Simulation summary

crystal  space group  case  functional  remark  result  observed
tetragonal Ga2 Po1 Se4  I4/m  (100) surface plane, film thickness 7.5 Å  DFT-PBEsol  -  EA 4.26 eV  -
TaNO  C2/m  (001) surface, 19.2 Å film  DFT-PBEsol  -  calculated direct band gap 1.822 eV  bulk TaNO (C2/m): smallest direct gap = 2.59 eV (powder, optical)
hexagonal tungsten tetraboride (WB4)  P6_3/mmc  B_i^0 center, 40-atom cell, W-rich growth conditions  DFT-PBEsol  -  formation enthalpy 3.87 eV  -
monoclinic Pb4 S5 Sn1  C2/m  Vac_S^0 center (site 3 of 3), 30-atom simulation cell, with respect to the elemental phases  rVV10  -  formation enthalpy 2.41 eV  -
tetragonal Al2 As5 Ga1 In2  I-4m2  Hg_Al center, substituted fraction x = 1/6  r²SCAN+D3(BJ)-ATM  -  ΔE_sub 2.13 eV  -
D022 tantalum trialuminide  -  Re_Ta center, substituted fraction x = 1/9  DFT-r2SCAN  -  ΔE_sub 0.94 eV  -
monoclinic Hg1 Se1 Te7 Zn7  Pm  Se_Te^0 center (site 7 of 7), 32-atom simulation cell, with respect to the elemental phases  vdW-DF3-opt1  doubtful: it includes the strain energy of another functional's geometry  formation enthalpy -0.25 eV  -
Rh8Pt  -  (110) film, about 11 Å thick ({100} on the underlying cubic axes), with Ir for the outermost Rh  DFT-PBEsol  -  E_vac − EF 5.73 eV  -
YMn2Ge2  I4/mmm  neutral Y vacancy, 25-atom cell, from the pure elements  DFT-HSE06  doubtful: it includes the strain energy of another functional's geometry  formation enthalpy 4.05 eV  -
MgScTi4Co6  I4/mmm  -  MACE-MPA-0 (machine-learned potential)  -  Voigt–Reuss–Hill shear modulus 59.59 GPa; aggregate Young's modulus Y (VRH) 156.2 GPa; maximum zone-centre phonon frequency ω_max of the modelled cell 304.5 cm^-1; mixing energy relative to ScTi2Co3 and MgTi2Co3 in the P4/mmm structure -9.866 meV/atom; Poisson's ratio (Hill) 0.311; longitudinal acoustic velocity (polycrystalline average) 5.906 km/s  -
Hf2TiSe6  -  sheet  DFT-PBEsol  -  calculated HOMO-LUMO energy gap ΔEHL 0.000 eV; calculated maximum bandgap in the neighbourhood of the Fermi energy 0.223 eV  -
cubic C6 Mn23  Fm-3m  -  DFT-r2SCAN  doubtful  total magnetization of the cell 21.35 Bohr magnetons; maximum site-projected spin moment 3.123 Bohr magnetons  -
tetragonal Cu4 K1 S3  P4/mmm  Ba_K center, substituted fraction x = 1/4  DFT-HSE06  -  mean density of states in a window of roughly ±0.4 eV centred on EF 0.294 states/eV per atom  -
BaCa2Br6  P-31m  -  HSEsol  -  calculated band gap Eg 5.74 eV  -
cubic Cr4 Hf1 Ti1  F-43m  Hf_Ti^0 center, 24-atom simulation cell  DFT-PBEsol  -  mean density of states in a window of roughly ±0.4 eV centred on EF 0.694 states/eV per atom  -
tetragonal In3 Ti1  I4/mmm  (100) surface plane, film thickness 6.2 Å  r²SCAN+SOC  doubtful  mean density of states in a window of roughly ±0.2 eV centred on EF 0.945 states/eV per atom  -